| formula | symmetry | system | theory | remark | result | experimental value |
|---|---|---|---|---|---|---|
| AgBa$_{2}$O$_{6}$Sb | I4/m, tetragonal | ε_[001] = -2.4%, uniaxial | revTPSS | - | calculated band gap E$_{g}$ 0.9 eV | - |
| HfMoNbS$_{6}$ | R3, rhombohedral | - | mBEEF | not the ground state; doubtful: it includes the strain energy of another functional's geometry | ΔE$_{f}$ -1.1 eV/atom | - |
| LaMnO$_{3}$ (lanthanum manganite) | Imma, orthorhombic | - | PBEsol | - | net spin moment 0.7 μB/atom | - |
| hexagonal hafnium diboride | - | - | WC | - | DOS within ~0.2 eV of E$_{F}$ 0.104 states/eV per atom | - |
| PbSnZnSe3 | I4mm | - | HSE06 | doubtful: it includes the strain energy of another functional's geometry | ΔE$_{f}$ -0.5 eV/atom | - |
| MoO$_{8}$V$_{2}$ | C2/m, monoclinic | - | LDA | - | V/N 12 Å³/atom | MoO8V2 (Cmm2): volume 13.18 Å³/atom (diffraction) |
| BiC$_{2}$Pb$_{3}$Y$_{8}$ | Amm2, orthorhombic | (001) biaxial strain, ε = +1.6% | r2SCAN+rVV10 | - | DOS within ~0.4 eV of E$_{F}$ 0.422 states/eV per atom | - |
| CrPTi | P$\bar{6}$2m, hexagonal | (0001) biaxial strain, ε = +0.8% | HSE06 | - | V/N 13 Å³/atom | unstrained CrPTi (P-62m): volume 12.96 Å³/atom (diffraction) |
| Cd$_{5}$S$_{2}$Te$_{4}$Zn | Cm, monoclinic | - | PBEsol | - | calculated minimum direct band gap 0.468 eV | - |
| L12 TiPd3 | Pm-3m | - | EAM (force field) | - | bulk modulus B$_{0}$ 142 GPa | - |
| IrMnRhV | Pmmm, orthorhombic | - | PBEsol | doubtful | DOS within ~0.2 eV of E$_{F}$ 0.833 states/eV per atom; avg. Fermi velocity v$_{F}$ 4.171 10⁵ m/s; spin polarisation near the Fermi level -32.41 %; maximum atom-resolved spin moment 2.169 μ_B; E$_{MAE}$ (easy axis > 0) -0.229 meV per atom; magnetocrystalline anisotropy constant K (K > 0 for an easy axis) -2.845 MJ/m³ | - |
| AsGa$_{6}$NP$_{4}$ | P3m1, trigonal | under 2.5 GPa | PBEsol | - | V/N 19 Å³/atom | - |
| BeCu2PbSe4 | Ama2 | - | MACE-MPA-0 (machine-learned potential) | - | ΔE$_{f}$ -0.3 eV/atom | - |
| NbSe$_{6}$Te$_{2}$W$_{3}$ | P$\bar{6}$m2, hexagonal | - | r2SCAN | - | calculated band gap E$_{g}$ 0.0 eV | - |
| In5Ga3Se8 | P3m1 | - | rev-vdW-DF2 | - | V/N 28 Å³/atom | - |
| MoRbBr6 | R-3m, #166 | - | HSE06 | - | maximum atom-resolved spin moment 0.911 μ_B | - |
| MnRuV$_{4}$ | P4/mmm, tetragonal | - | r2SCAN | - | volumetric mass density 7.827 g/cm³; mean distance to the closest neighbouring atom 2.536 angstrom; a 2.923 angstrom; cell length c 8.935 angstrom; avg. NN distance at the Mn site (8 neighbors) 2.502 angstrom | - |
| Cl3F | Cmc21 | - | DD-r2SCANH | - | calculated minimum direct band gap 6.713 eV | - |
| Cd3ZnSe3Te | Pmm2 | - | r2SCAN | - | bulk modulus B$_{0}$ 52 GPa | - |
| BaSrPt2Si2 | P-6m2 | - | PBEsol | - | V/N 24 Å³/atom | - |
| AuCs$_{2}$Sb | Cmcm, orthorhombic | - | PBEsol | - | electron effective mass 0.49 m0 | - |
| PtNi6Au | P4/mmm | - | r2SCAN | - | net spin moment 0.6 μB/atom | - |
| AgAuPd$_{6}$ | P4/mmm, tetragonal | - | HISS+SOC | doubtful | DOS within ~0.2 eV of E$_{F}$ 0.711 states/eV per atom | - |
| Br$_{2}$Cl$_{2}$MgRb$_{2}$ | I4/mmm, tetragonal | - | PBEsol | - | Debye temperature from elastic constants 182.3 K | - |